{"formula": "Cs2FeNiC6N6", "sg": "No. 225", "case": "neutral N-on-C antisite, 32 atoms per supercell", "xc": "r²SCAN+rVV10", "calculated largest E_g near the Fermi energy [eV]": 0.694, "calculated electronic gap between occupied and empty levels [eV]": 0.679}
{"formula": "CdZnO2", "sg": "Cmmm", "case": "Al substituting for Cd, 1 in 8", "xc": "vdW-DF-C09", "calculated largest E_g near the Fermi energy [eV]": 0.231, "calculated electronic gap between occupied and empty levels [eV]": 0.000}
{"formula": "Ga5AlP4As2", "sg": "Pm", "xc": "DD-r²SCANH", "calculated largest E_g near the Fermi energy [eV]": 2.153, "calculated electronic gap between occupied and empty levels [eV]": 2.153}
{"formula": "Cs2NaInH6", "sg": "No. 225", "xc": "vdW-DF2", "calculated largest E_g near the Fermi energy [eV]": 1.500, "calculated electronic gap between occupied and empty levels [eV]": 1.500}
{"formula": "Ruddlesden–Popper Sr3Ti2O7", "case": "Au at the Ti position, substitution level 1/8", "xc": "HSE06 hybrid DFT", "calculated largest E_g near the Fermi energy [eV]": 0.897, "calculated electronic gap between occupied and empty levels [eV]": 0.000, "measured": "undoped Sr3Ti2O7 (layered perovskite, I4/mmm): band gap = 3.2 eV"}
{"formula": "KCuS", "sg": "Pnma", "case": "Cd substituting for Cu, 1 in 8", "xc": "r2SCAN meta-GGA", "calculated largest E_g near the Fermi energy [eV]": 0.996, "calculated electronic gap between occupied and empty levels [eV]": 0.193}
{"formula": "AgNCO", "sg": "No. 11", "case": "Li at the Ag position, 12.5% Li-doped", "xc": "DFT-LDA", "calculated largest E_g near the Fermi energy [eV]": 3.058, "calculated electronic gap between occupied and empty levels [eV]": 3.058}
{"formula": "Cu2ZnI4", "sg": "No. 121", "xc": "r²SCAN+D3(BJ)-ATM", "calculated largest E_g near the Fermi energy [eV]": 2.173, "calculated electronic gap between occupied and empty levels [eV]": 2.173, "measured": "Cu2ZnI4 (I-42m): band gap = 3.1 eV (film, optical absorption)"}
{"formula": "K2Mo2O7", "sg": "No. 2", "case": "N at the O position (site 3 of 7), substitution level 1/28", "xc": "HSE06 hybrid DFT", "calculated largest E_g near the Fermi energy [eV]": 2.618, "calculated electronic gap between occupied and empty levels [eV]": 2.618, "net μ_spin per cell [μB]": 1, "largest on-site spin moment [μB]": 0.654}
{"formula": "Ba3GeO5", "sg": "No. 215", "xc": "r2SCAN meta-GGA", "calculated largest E_g near the Fermi energy [eV]": 2.914, "calculated electronic gap between occupied and empty levels [eV]": 2.914}
{"formula": "chalcopyrite AgInS2", "sg": "I-42d", "case": "As substituting for Ag, 1 in 8", "xc": "DFT (PBEsol)", "calculated largest E_g near the Fermi energy [eV]": 0.413, "calculated electronic gap between occupied and empty levels [eV]": 0.000, "measured": "undoped AgInS2 (chalcopyrite, I-42d): band gap = 1.9 eV (direct, at unspecified low temperature, electroreflectance)"}
{"formula": "pyroxene-type BiGaO3", "case": "Zr at the Bi position, substitution level 1/8", "xc": "DFT-LDA", "calculated largest E_g near the Fermi energy [eV]": 1.425, "calculated electronic gap between occupied and empty levels [eV]": 0.000}
{"formula": "SrIn2O4", "sg": "No. 227", "case": "N at the O position, substitution level 1/16", "xc": "AM05", "remark": "doubtful", "calculated largest E_g near the Fermi energy [eV]": 0.937, "measured": "undoped SrIn2O4 (tunnel structure, Pnma): band gap = 3.6 eV"}
{"formula": "AgTaO3", "sg": "No. 167", "case": "Nb at the Ta position, substitution level 1/8", "xc": "DFT (PBEsol)", "calculated largest E_g near the Fermi energy [eV]": 1.562, "calculated electronic gap between occupied and empty levels [eV]": 1.562}
{"formula": "Cs2SbOF5", "sg": "No. 107", "case": "Rb at the Cs position, substitution level 1/8", "xc": "DFT-LDA", "calculated largest E_g near the Fermi energy [eV]": 3.176, "calculated electronic gap between occupied and empty levels [eV]": 3.176}
{"formula": "eulytite (Bi4Si3O12)", "case": "Se at the Si position, substitution level 1/6", "xc": "HSE06 hybrid DFT", "calculated largest E_g near the Fermi energy [eV]": 3.986, "calculated electronic gap between occupied and empty levels [eV]": 3.986, "measured": "undoped Bi4Si3O12 (I-43d): optical gap = 4.35 eV (single crystal, transmission cut-off wavelength)"}
{"formula": "orthorhombic MgGeN2", "case": "Mn at the Mg position, substitution level 1/8", "xc": "HSE06 hybrid DFT", "calculated largest E_g near the Fermi energy [eV]": 3.352, "calculated electronic gap between occupied and empty levels [eV]": 3.352, "net μ_spin per cell [μB]": 5, "largest on-site spin moment [μB]": 4.225, "measured": "MgGeN2 (Pna21): band gap = 4.28 eV (film, optical transmittance)"}
{"formula": "HfTi2SiO8", "sg": "No. 35", "case": "neutral Hf-on-Ti antisite (site 1 of 2), 48 atoms per supercell", "xc": "r2SCAN meta-GGA", "calculated largest E_g near the Fermi energy [eV]": 2.194, "calculated electronic gap between occupied and empty levels [eV]": 2.194}
{"formula": "Sn3PtS5Se3", "sg": "No. 6", "xc": "HSE06+D3(BJ)", "calculated largest E_g near the Fermi energy [eV]": 1.444, "calculated electronic gap between occupied and empty levels [eV]": 1.444}
{"formula": "Na2LaO6I", "sg": "No. 148", "xc": "DSH", "calculated largest E_g near the Fermi energy [eV]": 6.616, "calculated electronic gap between occupied and empty levels [eV]": 6.616}
{"formula": "rhombohedral KNbO3", "sg": "No. 160", "case": "neutral O vacancy, 35 atoms per supercell", "xc": "DFT (PBEsol)", "calculated largest E_g near the Fermi energy [eV]": 1.691, "calculated electronic gap between occupied and empty levels [eV]": 0.000}
{"formula": "ScGe2TaO8", "sg": "I-4", "case": "Mo substituting for Ta, 1 in 4", "xc": "r2SCAN meta-GGA", "remark": "doubtful", "calculated largest E_g near the Fermi energy [eV]": 1.381}
{"formula": "cubic BAs", "sg": "F-43m", "case": "Cd substituting for B, 1 in 27", "xc": "r2SCAN meta-GGA", "calculated largest E_g near the Fermi energy [eV]": 0.932, "calculated electronic gap between occupied and empty levels [eV]": 0.000, "measured": "undoped BAs (zincblende, F-43m): band gap = 1.82 eV"}
{"formula": "K2MgC2O6", "sg": "No. 166", "case": "neutral O vacancy, 44 atoms per supercell", "xc": "HSE06 hybrid DFT", "calculated largest E_g near the Fermi energy [eV]": 4.558, "calculated electronic gap between occupied and empty levels [eV]": 4.558}